Within LAK, cubic Sc$_2$O$_3$ is found to have a lattice constant a of 9.903 Å. Measurements on Sc2O3 (Ia-3) find a = 9.79 Å (D5_3 (bixbyite type)).
D022 Al$_3$Ta was studied in BLYP, where its volume equals 16.4 Å³/atom. When Al3Ta (I4/mmm) is measured, the volume is 15.75 Å³/atom (293 K, diffraction).
Within r2SCAN+D3, half-Heusler CoZrSb [F$\bar{4}$3m] is found to have an elastic constant C33 of 305 GPa, an elastic constant C44 of 75.8 GPa and an elastic constant C66 of 75.8 GPa.
Within HSE06+D3, K2Mg(CO3)2 [R-3m] is found to have a theoretical least direct gap of 6.25 eV.